1. NbPd2 (Immm): MGGAC density of states within about 0.2 eV of the Fermi level 0.593 states/eV per atom, mean Fermi velocity 5.660 10⁵ m/s
2. stannite Cu2HgS4Sn, uniaxially strained by -4.5% along [100], zero transverse strain: r2SCAN energy relative to the unstrained cell 13.53 meV/atom, uniaxial stress, positive in tension -4.394 GPa
3. Pb6CdSTe6 (R3m), -1% biaxial strain in the (0001) plane: r2SCAN lattice constant a 4.474 Å, lattice constant c 78.18 Å, density 7.915 g/cm³, mean distance to the nearest neighbour 3.155 Å, shortest distance from Cd to its first shell of neighbours 3.068 Å, longest distance from Cd to its first shell of neighbours 3.073 Å
4. IrMoO6Ru (P3m1), -3.6% isotropic strain within the (0001) plane: PET-OMat-S (machine-learned potential) energy relative to the unstrained cell 30.78 meV/atom, mean in-plane stress, positive in tension -9.744 GPa
5. InSc5SnZr (Amm2): PBEsol volume 22.0 Å³ per atom
6. Co3Si (Cmcm): PBEsol longitudinal speed of sound in a polycrystal 7.174 km/s, transverse speed of sound in a polycrystal 3.972 km/s, elastic Debye temperature 604.8 K
7. AlBi2O6V (P4/mmm): SevenNet-0 (machine-learned potential) volume 11.8 Å³ per atom
8. Zr6C (P-31m): MS-PBEl volume 21.2 Å³ per atom
9. FeO6RuSr (P-31m): rev-vdW-DF2 (remark: not the ground state; doubtful: it includes the strain energy of another functional's geometry) formation energy -1.67 eV per atom
10. YCo5 (P6/mmm), +1% uniaxial strain along [11-20]: PBEsol volume 13.2 Å³ per atom; vs measured: unstrained YCo5 (P6/mmm): volume 14.02 Å³/atom (diffraction)
11. L12 TiCo3 (Pm-3m), -0.75% uniaxial strain along [111]: PET-OMat-S (machine-learned potential) volume 11.4 Å³ per atom; vs measured: unstrained TiCo3 (Pm-3m): volume 11.80 Å³/atom (diffraction)
12. CrSCl (Pmmn), +1% biaxial strain in the (001) plane, other dimensions held: rev-vdW-DF2 (remark: doubtful: the gap is so narrow that the bands may be inverted) electron effective mass 0.38 electron masses